Calculated properties

compound; symmetry; functional; result; lab value
monoclinic Sr₂SnIrO₆; C2/m; MACE-MPA-0 (machine-learned potential); "G_Hill 46.67 GPa; polycrystalline Young's modulus (Hill) 126.5 GPa; Poisson's ratio (Voigt–Reuss–Hill average) 0.355; aggregate compressional wave velocity VP 5.351 km/s; polycrystalline transverse sound velocity 2.535 km/s; Debye characteristic temperature from elastic data 358.3 K"; -
monoclinic NaLiMnS₂; Cm; HSE06 hybrid DFT; "G_Hill 21.56 GPa; polycrystalline Young's modulus (Hill) 54.54 GPa; maximum site-projected spin moment 4.405 Bohr magnetons; Poisson's ratio (Voigt–Reuss–Hill average) 0.265; aggregate compressional wave velocity VP 5.129 km/s; polycrystalline transverse sound velocity 2.900 km/s"; -
monoclinic Cu₂HgIn₂Se₅; Cm; r2SCAN meta-GGA; "G_Hill 20.77 GPa; polycrystalline Young's modulus (Hill) 55.71 GPa; Poisson's ratio (Voigt–Reuss–Hill average) 0.341; aggregate compressional wave velocity VP 3.727 km/s; polycrystalline transverse sound velocity 1.831 km/s; Debye characteristic temperature from elastic data 207.9 K"; -
tetragonal Ca₃AlO₄F; I4/mcm; SevenNet-l3i5 (machine-learned potential); "G_Hill 58.17 GPa; polycrystalline Young's modulus (Hill) 146.6 GPa; single-crystal elastic constant C11 161.2 GPa; single-crystal elastic constant C12 63.16 GPa; single-crystal elastic constant C13 63.33 GPa; single-crystal elastic constant C33 222.9 GPa"; -
monoclinic Sc₄GeAsTe₂; P2/m; PET-OMat-S (machine-learned potential); "G_Hill 41.81 GPa; polycrystalline Young's modulus (Hill) 104.6 GPa; Poisson's ratio (Voigt–Reuss–Hill average) 0.251; aggregate compressional wave velocity VP 4.918 km/s; polycrystalline transverse sound velocity 2.837 km/s; Debye characteristic temperature from elastic data 328.4 K"; -
orthorhombic Ti₂BAs; Cmcm; PET-OMAD-S (machine-learned potential); "G_Hill 95.10 GPa; polycrystalline Young's modulus (Hill) 227.3 GPa; Poisson's ratio (Voigt–Reuss–Hill average) 0.195; aggregate compressional wave velocity VP 6.659 km/s; polycrystalline transverse sound velocity 4.098 km/s; Debye characteristic temperature from elastic data 568.1 K"; -
cubic LiNbIrGa; F-43m; PET-OMAD-S (machine-learned potential); "G_Hill 63.59 GPa; polycrystalline Young's modulus (Hill) 169.1 GPa; single-crystal elastic constant C11 204.1 GPa; single-crystal elastic constant C12 145.8 GPa; single-crystal elastic constant C44 106.4 GPa; Poisson's ratio (Voigt–Reuss–Hill average) 0.330"; -
monoclinic bismuth(III) sulfide (Bi₂S₃); P2₁/m; SOGGA; "G_Hill 11.81 GPa; polycrystalline Young's modulus (Hill) 30.30 GPa; Poisson's ratio (Voigt–Reuss–Hill average) 0.282; aggregate compressional wave velocity VP 2.511 km/s; polycrystalline transverse sound velocity 1.383 km/s"; Bi2S3 (Pnma): Young's modulus = 41.5 GPa, longitudinal speed of sound = 2.864 km/s, transverse speed of sound = 1.6 km/s
tetragonal Cs₂NiF₄; I4/mmm; HSEsol; "G_Hill 17.74 GPa; polycrystalline Young's modulus (Hill) 45.92 GPa; maximum zone-centre vibrational frequency of the computational cell 446.4 cm-1; maximum site-projected spin moment 1.772 Bohr magnetons; Poisson's ratio (Voigt–Reuss–Hill average) 0.294; aggregate compressional wave velocity VP 3.384 km/s"; -
Nb2TaIrO8; Imm2; PET-OMat-S (machine-learned potential); "G_Hill 90.24 GPa; polycrystalline Young's modulus (Hill) 239.4 GPa; Poisson's ratio (Voigt–Reuss–Hill average) 0.326; aggregate compressional wave velocity VP 6.639 km/s; polycrystalline transverse sound velocity 3.370 km/s; Debye characteristic temperature from elastic data 491.7 K"; -
hexagonal TiCo₇; P-6m2; PET-OMat-S (machine-learned potential); "G_Hill 74.53 GPa; polycrystalline Young's modulus (Hill) 194.4 GPa; single-crystal elastic constant C11 273.5 GPa; single-crystal elastic constant C12 137.0 GPa; single-crystal elastic constant C13 89.24 GPa; single-crystal elastic constant C33 308.9 GPa"; -
trigonal Ni₂AuTe₆; P-31m; PET-OMat-S (machine-learned potential); "G_Hill 23.83 GPa; polycrystalline Young's modulus (Hill) 62.54 GPa; single-crystal elastic constant C11 105.5 GPa; single-crystal elastic constant C12 40.79 GPa; single-crystal elastic constant C13 37.69 GPa; single-crystal elastic constant C33 68.46 GPa"; -